Calculated properties

* Ti<sub>2</sub>N<sub>2</sub>O (C2/m, #12): BEEF-vdW cell volume per atom 11.1 Å^3/atom
* V<sub>5</sub>Pd (Cmmm, #65): r²SCAN+SOC cell volume per atom 13.4 Å^3/atom
* Zn<sub>2</sub>Si (Fm-3m, #225): GGA-PBEsol cell volume per atom 16.4 Å^3/atom
* kotulskite (PdTe) (P63/mmc): PET-MAD-S 1.6 (machine-learned potential) cell volume per atom 21.9 Å^3/atom [measured: volume 21.17 Å³/atom (diffraction)]